Q: What does mBEEF give for In2Al3P4Sb (R3m) (-1% biaxial strain in the (11-20) plane)?
A: The calculated min. direct gap is 1.140 eV.

Q: What does r²SCAN give for Sr4As2BrI (No. 166)?
A: The cell parameter a is 4.584 Å, the unit-cell edge length c is 45.75 Å, the density ρ is 4.231 g cm⁻³ and the average nearest-neighbor distance is 3.174 Å.

Q: What does PBEsol+SOC give for NaRhF6 (No. 148)?
A: The magnetic moment per atom is 0.25 μB per atom.

Q: What does HSE06 give for YInSe2 (No. 166)?
A: The calculated VBM–CBM gap is 1.27 eV.

Task: estimate the r²SCAN result for Cs2HfCl2I4 (No. 12).
Answer: atomic volume 41.2 Å3/atom

Q: What does PET-OMat-S+D3(BJ) (machine-learned potential) give for Mg2Cd3Te5 (No. 160) (-1% (10-10) biaxial strain)?
A: The atomic volume is 33.7 Å3/atom.

Q: What does PBEsol give for Ba4SSe3 (No. 65) (-2.4% (100) biaxial strain)?
A: The energy difference ΔE with respect to the unstrained lattice is 10.13 meV atom⁻¹ and the mean biaxial stress (tension positive) is -2.042 GPa.

Q: What does SCAN give for Ba2Ge (No. 225)?
A: The formation enthalpy is -0.52 eV atom⁻¹.

Measurements on unstrained Mg2SiO4 (forsterite, Pnma) find a band gap of 8.8 eV (298 K, approximate value).
Q: What does HSE12 give for Mg2SiO4 (dimagnesium silicate) (No. 36) (+2.4% (001) biaxial strain)?
A: The calculated VBM–CBM gap is 6.83 eV.

Q: What does DSH give for K3LuV2O8 (No. 164)?
A: The calculated min. direct gap is 7.413 eV.

Task: estimate the r²SCAN+rVV10 result for Cd2Mg3SSe4 (No. 160).
Answer: calculated min. direct gap 1.873 eV

Q: What does HSE06+D3 give for C3IN (P21/m)?
A: The cell parameter a is 5.564 Å, the unit-cell parameter b is 6.849 Å, the unit-cell edge length c is 6.099 Å, the density ρ is 2.534 g cm⁻³, the average nearest-neighbor distance is 1.343 Å and the angle between the a and c axes of the conventional cell is 93.81 °.

Q: What does PBEsol give for Pd2CuIn (No. 123)?
A: The atomic volume is 14.9 Å3/atom.

Q: What does r²SCAN give for VMoF6 (No. 148) (+2.25% [11-20] uniaxial strain, lateral dimensions fixed)?
A: The largest atomic spin magnetic moment is 1.920 μB, the energy difference ΔE with respect to the unstrained lattice is 1.218 meV atom⁻¹ and the uniaxial normal stress (compression negative) is 1.304 GPa.

Task: estimate the PBEsol result for GaAl3SbAs3 (No. 160) (uniaxial strain ε = -2.4% along [1-100]).
Answer: calculated min. direct gap 0.470 eV

Q: What does LDA+SOC give for MoSi2-type Ti2Zn (I4/mmm) (remark: without LO-TO splitting)?
A: The highest optical phonon frequency at Γ is 285 cm⁻¹.

Q: What does HISS give for La2GaNiO6 (R-3) (remark: doubtful: the run may have ended in a false, metastable or unconverged electronic or spin state)?
A: The calculated VBM–CBM gap is 0.00 eV.

Q: What does HSEsol give for Cs2NaZnF6 (No. 225) (at 8 GPa)?
A: The calculated VBM–CBM gap is 0.00 eV.

Q: What does r²SCAN+D3(BJ)-ATM give for Zr3GeO8 (I-42m) (+1% biaxial strain in the (110) plane)?
A: The average high-frequency dielectric constant is 4.784 and the static refractive index n(0) averaged over directions is 2.187.

Task: estimate the r²SCAN result for ZnMoN2 (No. 194) (remark: without LO-TO splitting).
Answer: highest optical phonon frequency at Γ 739 cm⁻¹

Q: What does r²SCAN give for La2Br4ICl (No. 38)?
A: The static dielectric constant κ is 8.7.

Task: estimate the r²SCAN result for SrCaPd2Ga2 (No. 164) (in the SrCaAu2Ga2 lattice).
Answer: N(E) within ~0.2 eV of EF 0.609 states/eV per atom

Task: estimate the PBEsol result for Hf4Pd (No. 139) (in the Ti4Pd lattice) (remark: without LO-TO splitting).
Answer: highest optical phonon frequency at Γ 214 cm⁻¹

Q: What does HSE06 give for Cs2ZnF5 (P4/mmm) (-2% biaxial strain in the (001) plane)?
A: The energy difference ΔE with respect to the unstrained lattice is 1.571 meV atom⁻¹ and the mean biaxial stress (tension positive) is -0.661 GPa.

Q: What does HSE12s give for LiZrRhSn (No. 216)?
A: The calculated min. direct gap is 2.216 eV.

In experiments on unstrained TaAl3 (I4/mmm), a = 3.842, c = 8.553 Å (diffraction). In experiments on unstrained TaAl3 (I4/mmm), the density is 7.02 g/cm³ (298 K).
Q: What does r²SCAN give for D022 tantalum trialuminide (+2% (001) biaxial strain)?
A: The cell parameter a is 3.912 Å, the unit-cell edge length c is 8.436 Å, the density ρ is 6.736 g cm⁻³, the average nearest-neighbor distance is 2.767 Å, the shortest bond length from Al to its first coordination sphere is 2.767 Å and the distance from Al to its farthest first-shell neighbor is 2.877 Å.

Task: estimate the PBEsol result for HfWPt4 (No. 47).
Answer: formation enthalpy -0.68 eV atom⁻¹

Task: estimate the r²SCAN+SOC result for Zr5Hg (No. 123) (in the Zr5Zn lattice).
Answer: calculated VBM–CBM gap 0.00 eV

Task: estimate the PBEsol result for SrCa2N2 (No. 164).
Answer: atomic volume 18.1 Å3/atom

Q: What does PET-OMat-S (machine-learned potential) give for SnPbSi2 (No. 160)?
A: The atomic volume is 29.1 Å3/atom.

Q: What does WC give for Sn2PbO6 (Cm) (remark: doubtful)?
A: The direction-averaged hole mass mh (harmonic mean) is 1.909 m0.

As measured, PtTe2 (P-3m1) has a volume of 24.43 Å³/atom (diffraction).
Task: estimate the HSE06 result for PtTe2 (Pnnm).
Answer: atomic volume 25.6 Å3/atom